First-principles data

rhombohedral SnMgAs2 in R3m, No. 160 (uniaxial [11-20] strain of +1.5%) was studied in GGA-PBEsol, where its lattice constant a equals 4.281 Å, its lattice constant c equals 20.71 Å, its density equals 4.389 g/cm³, its mean distance to the nearest neighbour equals 2.585 Å, its shortest distance from Mg to its first shell of neighbours equals 2.541 Å and its longest distance from Mg to its first shell of neighbours equals 2.715 Å.
Within HSE06 hybrid DFT, monoclinic VTaO5 in P2/m, No. 10 (with the lattice vectors of TaNbO5) is found to have a computed band gap of 1.79 eV.
trigonal MoVBr6 in P-31m, No. 162 was studied in vdW-DF-cx, where its volume equals 27.5 Å³ per atom.
monoclinic Ga4Ni3 in C2/m, No. 12 (sheared by +1.5% between the [010] and [100] axes) was studied in DFT-LDA, where its density of states within about 0.2 eV of the Fermi level equals 0.459 states/eV per atom.
cubic VGe3 in Pm-3n, No. 223 was studied in GGA-PBEsol, where its volume equals 15.8 Å³ per atom.
Within GGA-PBEsol, monoclinic lead diselenite in P2_1/c, No. 14 (uniaxial [010] strain of -1%) is found to have a volume of 15.3 Å³ per atom. In experiments on unstrained PbSe2O5 (P21/c), the volume is 15.58 Å³/atom (295 K, diffraction).
tetragonal lithium monoarsenide in P4/mmm, No. 123 was studied in GGA-PBEsol, where its bulk modulus equals 58 GPa.
Within DFT-LDA, tetragonal Hf2CaSrO6 in I-42m, No. 121 (-3.6% biaxial strain in (001), no Poisson relaxation) is found to have an electron effective mass of 1.07 electron masses.
A free-standing 2D crystal of Pt2SSe3 (strained +2% along both in-plane axes) was studied in GGA-PBEsol (remark: doubtful), where its electron affinity equals 4.36 eV.
Within r2SCAN meta-GGA, tetragonal BiBa4Sb in I4mm, No. 107 (biaxially strained by -2% in the (001) plane) (remark: doubtful) is found to have a density of states within about 0.2 eV of the Fermi level of 0.450 states/eV per atom.
Pb3Sn5 in C222 was studied in r2SCAN meta-GGA, where its formation energy equals 0.11 eV per atom.
trigonal Hg3Cd2MgSe6 in P3m1, No. 156 was studied in GGA-PBEsol, where its volume equals 28.3 Å³ per atom.